Computed values

Ni2SiO4 (space group Fd-3m) by revPBE => single-crystal elastic constant C33 298 GPa, single-crystal elastic constant C44 82.7 GPa, single-crystal elastic constant C66 82.7 GPa; vs measured: C44 106 GPa (single crystal, 293 K, Brillouin spectroscopy)
cubic SrF2 (space group Fm-3m, #225) by r2SCAN+D4 => single-crystal elastic constant C33 129 GPa, single-crystal elastic constant C44 33.3 GPa, single-crystal elastic constant C66 33.3 GPa; vs measured: C44 31.28 GPa (fluorite, single crystal, 300 K, ultrasonic)
rock-salt LiCl (space group Fm-3m), on the r2SCAN+rVV10 structure by DFT (r2SCAN) => high-frequency dielectric constant 2.85; vs measured: electronic permittivity 2.79 (square of refractive index)
rock-salt CsF (space group Fm-3m) by r2SCAN+D3 => single-crystal elastic constant C33 54.9 GPa, single-crystal elastic constant C44 7.0 GPa, single-crystal elastic constant C66 7.0 GPa; vs measured: C44 7.58 GPa (rocksalt)
GaV4S8 (space group F-43m) by r2SCAN+D3 => single-crystal elastic constant C33 146 GPa, single-crystal elastic constant C44 61.0 GPa, single-crystal elastic constant C66 61.0 GPa
B2 C1 Ni2 Y1 (space group I4/mmm, #139) by optB86b-vdW => bulk modulus B 191 GPa; vs measured: bulk modulus 200 GPa (298 K, compression under pressure)
VCl3 (space group R-3) by vdW-DF-cx => average volume per atom 22.1 Å^3/atom; vs measured: volume 22.62 Å³/atom (diffraction)
Re2P (space group Pnma) by r2SCAN+D4 => bulk modulus B 323 GPa; vs measured: bulk modulus 304 GPa (powder)
xenotime YPO4 by DFT (PBEsol) (remark: the highest polar mode's) => TO phonon frequency at Γ 1036 1/cm
Ni1 O4 S1 (space group Cmcm, #63) by r2SCAN+D4 => theoretical smallest valence-to-conduction band separation at the same k-point 2.88 eV
ThSi2-type BaGe2 by B3LYP => lattice constant a 4.921 Å, unit-cell edge length c 14.916 Å; vs measured: a = 4.769, c = 14.737 Å
α-Bi2Mo3O12 by rev-vdW-DF2 => formation energy per atom -1.90 eV per atom
C40 CrSi2 (space group P6222) by DFT (r2SCAN) => formation energy per atom -0.24 eV per atom; vs measured: formation enthalpy -100.5 kJ/mol (hexagonal, 298 K)
chalcopyrite CdSnP2, using the r2SCAN-rVV10 relaxed structure by r2SCAN with spin-orbit coupling => theoretical band gap 0.83 eV; vs measured: band gap 1.17 eV
RbBiGeS4 (space group P21/c) by vdW-DF-cx => lattice constant a 6.542 Å, unit-cell edge length b 6.746 Å, unit-cell edge length c 17.877 Å, β 108.54 deg
Cl3 Er1 (space group C2/m, #12) by SCAN => lattice constant a 6.791 Å, unit-cell edge length b 11.695 Å, unit-cell edge length c 6.486 Å, β 109.37 deg